| Compound | Space group | System | Functional | Remark | Result | experiment |
|---|---|---|---|---|---|---|
| CaGaGe | P63/mmc | - | r2SCAN | - | lattice constant a 4.184 Å; lattice constant c 17.529 Å | a = 4.225, c = 17.315 Å (diffraction) |
| Heusler ScCu2Ga | - | - | r2SCAN | - | lattice constant a 6.132 Å | a = 6.158 Å (diffraction) |
| Al0.67Sc0.33N in the flat-layer P6_3/mmc-type hexagonal structure (planarity imposed), 16.7% of cation sites occupied by B | - | clamped to the wurtzite phase's (0001) plane at +1% biaxial strain, one quasi-random Al24Sc16B8N48 cell | r2SCAN+rVV10 | not checked against measurements | lattice constant a 3.250 Å; lattice constant c 4.690 Å | - |
| a (100) superlattice of anatase TiO2 and SnO2 | - | 1 and 1 cation planes in turn, stress-free, space group Pmma, the ideal anatase cell's axes | LDA | not checked against measurements | lattice constant a 3.797 Å; lattice constant b 3.873 Å; lattice constant c 10.016 Å; volume per formula unit 36.82 Å³ | - |